DFT-r2SCAN run on (100)-oriented orthorhombic ScNiCu surface [Cmcm, #63], 7.9 Å thick layer finished: near-Fermi-level density of states (DOS, window half-width ≈ 0.2 eV) = 0.651 states/eV per atom
DFT-HSE06 run on (101)-oriented tetragonal Zn2GeTe4 surface [I-42m, #121], 10.6 Å thick layer finished: VBM depth below vacuum = 5.71 eV
mTASK run on trigonal zinc indium selenide [P3m1, #156] finished: calculated E_gap = 0.73 eV [observed: ZnIn2Se4 (phase not stated): band gap 1.82 eV (single crystal, photoelectric measurements)]
DFT-PBEsol run on (10-10)-oriented hexagonal YNiSn surface [P-62m, #189], 12.5 Å thick layer finished: surface energy σ = 1.55 J/m2
DFT-r2SCAN run on cubic Ba2CdPoO6 [Fm-3m, #225], arsenic on the polonium site (AsPo), substitution level 1/4 finished: substitution energy = -0.56 eV
PET-OMat-S (machine-learned potential) run on orthorhombic V12Al3Sn [Pmmm, #47], neutral vacant vanadium site (Va_{V}) (site 1 of 5), 32-atom supercell, referenced to the pure elements finished: formation enthalpy = 2.24 eV
DFT-HSE06 run on Sc3S2 [R-3c], (0001) surface, 5.8 Å film finished: E_vac − EF = 4.33 eV
DFT-PBEsol run on orthorhombic copper indium disulfide [Pnma, #62] (remark: without LO-TO splitting) finished: top zone-centre optical mode = 360 cm-1 [observed: CuInS2 (I-42d): highest zone-centre phonon 328 cm⁻¹ (infrared spectroscopy)]
DFT-HSE06 run on rock-salt CaO [Fm-3m], Re substituting for Ca, 1 in 16 finished: M_tot per cell = 1 μ_B, maximum local spin moment = 0.926 μ_B
WC run on orthorhombic Zr3NbN3 [Cmcm, #63] finished: calculated E_gap = 0.00 eV
r2SCAN+SOC run on (100)-oriented monoclinic Sr2Pd2Ga surface [C2/c, #15], 9.8 Å thick layer finished: E_vac − EF = 2.65 eV
DFT-r2SCAN run on orthorhombic InGa2AlAs4 [Pmm2, #25], iron on the gallium site (FeGa) (site 1 of 2), substitution level 1/8 finished: calculated widest gap in the density of states around EF = 0.261 eV, calculated ε(lowest unoccupied) − ε(highest occupied) = 0.261 eV
PBEsol+DMFT run on tetragonal Y2TaNbSi2 [P-4m2, #115], neutral vacant yttrium site (VY), calculated in a cell of 24 atoms finished: largest paramagnetic-state d-shell local moment at long times = 0.095 μ_B, highest instantaneous on-site magnetic moment of the d electrons = 1.711 μ_B
DFT-PBEsol run on monoclinic Cd2As3I [C2/c, #15], selenium on the iodine site (SeI), Se doping level: 25% finished: calculated widest gap in the density of states around EF = 0.622 eV, calculated ε(lowest unoccupied) − ε(highest occupied) = 0.000 eV
DFT-PBEsol run on Ba3Pd3Cu, (001)-cut slab, roughly 15 angstroms thick, using the ordered phase's crystallographic axes finished: lattice parameter a = 4.357 Å, unit-cell parameter b = 11.48 Å, average nearest-neighbour interatomic distance = 2.807 Å, distance between the outermost atomic planes = 12.78 Å
DFT-HSE06 run on tetragonal neptunium diarsenide [P4/nmm, #129], neutral vacant arsenic site (VAs) (5-fold site), As-rich limit, 24-atom supercell (remark: doubtful: it includes the strain energy of another functional's geometry) finished: formation enthalpy = 1.53 eV
DFT-PBEsol run on (010)-oriented monoclinic MgY2HfO6 surface [P21/c, #14], 5.7 Å thick layer finished: surface energy σ = 1.40 J/m2
DFT-r2SCAN run on monoclinic Y2LuScO6 [P21/c, #14] finished: formation energy = -3.83 eV atom⁻¹
DFT-HSE06 run on Cs2MnBr6, (111)-cut slab, slab thickness of about 12 Å, indexed in the ordered cell, Cs atoms nearest the surface replaced with Tl finished: EA = 5.97 eV
v2-sregTM run on monoclinic Y2IrSi2 [C2/m, #12], silver on the iridium site (AgIr), substitution level 1/6 finished: near-Fermi-level density of states (DOS, window half-width ≈ 0.4 eV) = 0.597 states/eV per atom
DFT-PBEsol run on tetragonal Hg4SSeTe2 [I-42m, #121], neutral vacant mercury site (VHg), 32-atom supercell, referenced to the pure elements finished: formation enthalpy = 1.52 eV
HSE06+D3(BJ) run on monoclinic W3VS7Se [Pm, #6], neutral vacant sulfur site (Va_{S}) (site 4 of 7), calculated in a cell of 24 atoms finished: near-Fermi-level density of states (DOS, window half-width ≈ 0.4 eV) = 0.214 states/eV per atom
DFT-r2SCAN run on monoclinic cobalt(II) pyrovanadate [C2/m, #12] finished: net magnetization = 0.55 Bohr magnetons per atom
GAM run on tetragonal Rb2NaScBr6 [I4/m, #87], neutral hydrogen in an interstitial position (H_{i}), 30-atom supercell, referenced to the pure elements (remark: doubtful: it includes the strain energy of another functional's geometry) finished: formation enthalpy = 2.41 eV
DFT-PBEsol run on orthorhombic Fe6CoPt [Pmmm, #47], nickel on the cobalt site (NiCo), substitution level 1/4 finished: near-Fermi-level density of states (DOS, window half-width ≈ 0.4 eV) = 0.847 states/eV per atom, spin polarization near the Fermi level = -40.87 %, M_tot per cell = 71.7 μ_B, maximum local spin moment = 2.777 μ_B
EV93 run on (010)-oriented monoclinic In2F3 surface [C2/m, #12], 6.5 Å thick layer finished: EA = 3.38 eV
DFT-HSE06 run on cubic Al5S8 [F-43m, #216] finished: near-Fermi-level density of states (DOS, window half-width ≈ 0.4 eV) = 0.371 states/eV per atom
PBEsol+DMFT run on PtZn3, (100)-cut slab, ≈8 Å thick, Pt → Ni substitution at the outermost Pt sites finished: largest paramagnetic-state d-shell local moment at long times = 0.033 μ_B, highest instantaneous on-site magnetic moment of the d electrons = 0.884 μ_B, effective mass enhancement = 1.075
r2SCAN+rVV10+SOC run on tetragonal Y2Rh3GaGe4 [P-4m2, #115], cadmium on the gallium site (CdGa), substitution level 1/4 finished: near-Fermi-level density of states (DOS, window half-width ≈ 0.4 eV) = 0.442 states/eV per atom
DFT-r2SCAN run on monoclinic magnesium pyrovanadate [C2/c, #15], neutral vacant vanadium site (Va_{V}), calculated in a cell of 44 atoms finished: average displacement of first-nearest-neighbor atoms away from the defect site = -0.491 Å, maximum host-atom displacement Δr_max = 1.846 Å
DFT-PBEsol run on trigonal Sc3HfSn2C2 [P3m1, #156] finished: near-Fermi-level density of states (DOS, window half-width ≈ 0.4 eV) = 0.331 states/eV per atom
DFT-r2SCAN run on (010)-oriented monoclinic CdHg4S5 surface [Cm, #8], 8.3 Å thick layer finished: surface energy σ = 0.26 J/m2